Computed values

HSE gives RbYIn2Br6 in R3 a V/N of 41 Å³/atom.
r²SCAN predicts that K5CuBi2 in R-3m has a V/N of 38 Å³/atom.
DFT-LDA gives MgSn2Br6 in C2/m a V/N of 28 Å³/atom.
GGA-PBEsol gives Ca2H3Br in P-3m1 (+0.8% uniaxial deformation along [0001]) a V/N of 14 Å³/atom.
PET-OMat-S (machine-learned potential) predicts that TaPd12 in Im-3 has a V/N of 16 Å³/atom.
MACE-MPA-0 (machine-learned potential) gives A15 Ti3Ir a V/N of 15 Å³/atom. Experimentally, it has a volume of 15.64 Å³/atom (diffraction).
r²SCAN gives La2RuFeSi4 in Amm2 a V/N of 19 Å³/atom.
SevenNet-l3i5 (machine-learned potential) predicts that Cd2Pb3Sn3S8 in Pmm2 (+1% uniaxial deformation along [100]) has a V/N of 25 Å³/atom.
r2SCAN50 predicts that inverse perovskite Ca3SnO has a V/N of 22 Å³/atom. Measurements on Ca3SnO (Pm-3m) find a volume of 22.59 Å³/atom (diffraction).
GGA-PBEsol gives Pt2CoNiAl6 in Pm (ε_biax = +4.5% in the (001) plane) a V/N of 16 Å³/atom.
BEEF-vdW predicts that Au3Cu2 in P-3m1 (+1.2% uniaxial deformation along [11-20]) has a V/N of 18 Å³/atom.
PET-OMat-S (machine-learned potential) gives CsTl2TaSe4 in I-42m a V/N of 36 Å³/atom.
GGA-PBEsol predicts that TaMoAsP in Imm2 has a V/N of 16 Å³/atom.
MS-PBEl predicts that LiAg3 in Pm-3m has a V/N of 16 Å³/atom.
GGA-PBEsol gives Al3B4P5As2 in Imm2 (ε_biax = -1.5% in the (010) plane) a V/N of 15 Å³/atom.
r²SCAN predicts that Mn3FeNi4 in P4/mmm has a V/N of 12 Å³/atom.
PET-OMat-S+D3(BJ) (machine-learned potential) gives C2H9N4Te4P in Cc a V/N of 16 Å³/atom.
GGA-PBEsol predicts that Cu4ZnSn in C2/m has a V/N of 13 Å³/atom.
GGA-PBEsol gives Cs2MnF5 in P4/mmm (+1% biaxial strain in the (001) plane) (remark: not the ground state) a V/N of 21 Å³/atom.
rev-vdW-DF2 gives W2MoSe6 in P-6m2 (at 0.5 GPa) a V/N of 21 Å³/atom.
GGA-PBEsol predicts that V2Co3NiSi6 in R3m has a V/N of 13 Å³/atom.
PET-OMat-S (machine-learned potential) gives dihafnium nitride in I41/amd (+2.4% uniaxial deformation along [110]) a V/N of 16 Å³/atom.
HSE06+D3(BJ) predicts that C7H11NO4 in P21 (at 1 GPa) has a V/N of 8 Å³/atom. In the lab, C7H11NO4 (P21) at ambient pressure shows a volume of 8.09 Å³/atom (100 K, diffraction).
PET-OMat-S (machine-learned potential) gives MnFe2Ni8 in C2/m (+3.6% uniaxial deformation along [100]) a V/N of 11 Å³/atom.
PET-OMat-S+D3(BJ) (machine-learned potential) gives Sc2BiSbSe6 in Cm a V/N of 25 Å³/atom.
GGA-PBEsol gives SrCr2NiF8 in Cmmm a V/N of 14 Å³/atom.
DFT-LDA predicts that wurtzite-stannite copper cadmium germanium sulfide in Pmn21 has a V/N of 19 Å³/atom. Experiment gives it a volume of 19.85 Å³/atom (diffraction).
r²SCAN gives NaYCl2Br2 in R3m a V/N of 28 Å³/atom.
HSE06+D3 predicts that C3H3BrN2O3 in P21/m has a V/N of 12 Å³/atom.
r²SCAN gives Hf2RhCu3Al2 in P3m1 a V/N of 15 Å³/atom.
PET-OMat-S (machine-learned potential) predicts that NaLa2TaO6 in P21/c (ε_biax = +1.6% in the (100) plane) has a V/N of 15 Å³/atom.
GGA-PBEsol predicts that neptunium trichloride in P63/m (+1% uniaxial deformation along [0001]) has a V/N of 24 Å³/atom. Measurements on unstrained NpCl3 (P63/m) find a volume of 25.36 Å³/atom (diffraction).